trigonal K3ErV2O8: calculated and measured properties

Lattice constant c. Calculations give 7.501 Å with PBEsol. In the lab it is 7.604 Å (single crystal, 293 K, single-crystal X-ray diffraction).

Lattice constant a. Calculations give 5.877 Å with PBEsol. Experiment gives 5.88 Å (single crystal, 293 K, single-crystal X-ray diffraction).

Volume. Calculations give 15.76 Å³/atom with r2SCAN+rVV10, 16.09 Å³/atom with r2SCAN, 16.98 Å³/atom with PET-OMat-S (machine-learned potential) and 16.03 Å³/atom with PBEsol. In the lab it is 16.26 Å³/atom (293 K, diffraction).